DFT results

optB88-vdW gives CsOs2O6 (Fd-3m) a volume of 14.8 A^3/atom. DFT (r2SCAN) gives InBr3 (C2/m, no. 12) a volume of 33.1 A^3/atom. As measured, InBr3 (C2/m) has a volume of 30.33 Å³/atom (diffraction). AM05 gives filled skutterudite LaRu4Sb12 a volume of 23.3 A^3/atom. PBEsol, at 300 K with vibrations, on the crystal relaxed again in that predicts that half-Heusler NbFeSb has a volume of 17.1 A^3/atom. optB86b-vdW predicts that defect chalcopyrite HgIn2Te4 has a volume of 35.4 A^3/atom. As measured, it has a volume of 33.81 Å³/atom (diffraction). revPBE predicts that Co2TiGa (Fm-3m) has a volume of 12.6 A^3/atom. When it is measured, the volume is 12.50 Å³/atom (diffraction). DFT (PBE) predicts that sulvanite Cu3NbS4 has a volume of 21.3 A^3/atom. In the lab, it shows a volume of 20.80 Å³/atom (294 K, diffraction). LAK predicts that beta-FeB has a volume of 8.8 A^3/atom. In the lab, FeB (Pnma) shows a volume of 8.23 Å³/atom (300 K, diffraction).